[r²SCAN] SnSi3 (Pmn21): lattice constant a = 4.037 Å, lattice constant b = 8.098 Å, lattice constant c = 5.713 Å, density = 3.609 g/cm³, mean distance to the nearest neighbour = 2.404 Å, shortest distance from Si to its first shell of neighbours = 2.347 Å
[r²SCAN] Ge2Pb3C3Sn2 (R3m, rhombohedral) (remark: doubtful: it includes the strain energy of another functional's geometry): energy of formation = 0.94 eV per atom
[PBE] 1T-PtSe2 (P-3m1): density of states within about 0.2 eV of the Fermi level = 0.221 states/eV per atom
[CHGNet 0.3.0 (machine-learned potential)] Mo2ZrHfO8 (C222, orthorhombic) (remark: without LO-TO splitting): top optical phonon = 618 cm⁻¹
[PBEsol] Mo2WTaSi8 (Cmm2, orthorhombic), at 3 GPa: density of states within about 0.4 eV of the Fermi level = 0.235 states/eV per atom
[WC] TiNb3O8 (C222, orthorhombic): energy of formation = -2.84 eV per atom
[r²SCAN] 4H-ZnS (P63mc), started as P63mc: volume = 19.6 Å³ per atom [experiment: volume 19.81 Å³/atom (4-layer polytype, diffraction)]
[PBE] NbSi6C7 (R3m), +2% biaxial strain in the (0001) plane: density of states within about 0.4 eV of the Fermi level = 0.170 states/eV per atom, energy relative to the unstrained cell = 13.61 meV/atom, mean in-plane stress, positive in tension = 9.477 GPa
[PBE] Li2BiSbS4 (Pmma): lattice constant a = 5.588 Å, lattice constant b = 5.375 Å, lattice constant c = 11.22 Å, density = 4.661 g/cm³, mean distance to the nearest neighbour = 2.688 Å, shortest distance from Bi to its first shell of neighbours = 2.688 Å
[PBEsol] Zr2N2O (I4/mmm, tetragonal): bulk modulus = 157 GPa
[PET-MAD-S 1.6+D3(BJ) (machine-learned potential)] BiSbSeTe2 (Cm): energy of formation = -0.25 eV per atom
[PBEsol] Ni2PtMn (Pmm2, orthorhombic), -2% biaxial strain in the (001) plane: volume = 12.0 Å³ per atom
[TPSS] NbTaS4 (P-6m2, hexagonal) (remark: doubtful: it includes the strain energy of another functional's geometry): energy of formation = -1.03 eV per atom
[PBE] Ni6RhMg4P6 (Im-3m, cubic): largest spin moment on one atom = 0.000 μB
[HSE06] WTiO5 (Cc, monoclinic): calculated band gap = 3.24 eV
[PBEsol] beta-HgS: shear modulus (Hill average) = 15.52 GPa, Young's modulus (Hill average) = 42.87 GPa, elastic constant C11 = 70.78 GPa, elastic constant C12 = 54.65 GPa, elastic constant C44 = 24.02 GPa, Poisson's ratio (Hill average) = 0.381 [experiment: C11 81.3 GPa (cubic), C12 62.2 GPa (cubic), C44 26.4 GPa (β, 300 K)]
[r²SCAN] SiSn (Cm, monoclinic): density = 4.513 g/cm³, mean distance to the nearest neighbour = 2.534 Å, lattice constant a = 22.07 Å, lattice constant b = 4.229 Å, lattice constant c = 6.010 Å, β of the conventional cell = 105.6 °
[r²SCAN] AlCo (P213, cubic) (remark: doubtful: the gap is so narrow that the bands may be crossed or inverted): calculated smallest direct gap = 0.063 eV
[MS2] HfZr3C3N (R3m), +0.8% biaxial strain in the (0001) plane: density of states within about 0.2 eV of the Fermi level = 0.155 states/eV per atom
[GW (G0W0 from PBEsol)] tetragonal LaOCl: calculated band gap = 6.89 eV
[PW91+SOC] cubic Cu2Te: calculated band gap = 0.00 eV [experiment: Cu2Te (phase not stated): optical gap 1.04 eV (optical)]
[EAM (force field)] B2 PtTi, at 9 GPa: volume = 15.8 Å³ per atom [experiment: PtTi (Pm-3m) at ambient pressure: volume 16.26 Å³/atom (diffraction)]
[PET-OMat-S+D3(BJ) (machine-learned potential)] InGaSb2 (Pmc21): shear modulus (Hill average) = 22.07 GPa, Young's modulus (Hill average) = 56.76 GPa, Poisson's ratio (Hill average) = 0.286, Vickers hardness (empirical estimate) = 3.332 GPa, longitudinal speed of sound in a polycrystal = 3.633 km/s, transverse speed of sound in a polycrystal = 1.988 km/s
[PBEsol] rock-salt ZnO (Fm-3m, cubic), -0.8% biaxial strain in the (001) plane (remark: doubtful): hole mass (harmonic mean over directions) = 0.747 m_e [experiment: unstrained ZnO (wurtzite, P63mc): hole mass 0.59 m_e (single value)]